DFT results

1. Cr₂Sb₂Sr [P3̄m1]: HSE12s frequency of the lowest Γ-point optical mode (negative values denote imaginary frequencies) 68.37 1/cm
2. GaInO₈V₂ [C2/m]: N12 (remark: doubtful) CBM effective mass 3.33 mₑ
3. pyrite-type SiO2 [Pa-3], at 3 GPa: PBEsol (remark: without LO-TO splitting) highest Γ-point phonon frequency 814 1/cm; vs measured: SiO2 (P42/mnm) at ambient pressure: highest zone-centre phonon 966.2 cm⁻¹ (Raman)
4. Ga₂O₅Zn₂ [R3m], (101̄0) biaxial strain, ε = -3%: MACE-MPA-0 (machine-learned potential) cell volume per atom 11.2 Å^3/atom
5. AuCd-type MoPt, under +1.2% shear between [010] and [001]: r²SCAN (remark: without LO-TO splitting) highest Γ-point phonon frequency 223 1/cm
6. IrLa₂Ni [Cm]: mBEEF cell volume per atom 27.8 Å^3/atom
7. η-Mn3N2 [I4/mmm], -2.4% uniaxial strain along [001], other dimensions held: HSE06 magnetic moment per atom 0.00 Bohr magnetons per atom
8. Ta₂W₇ [P3̄m1]: LAK (remark: doubtful: it includes the strain energy of another functional's geometry) enthalpy of formation -0.05 eV per atom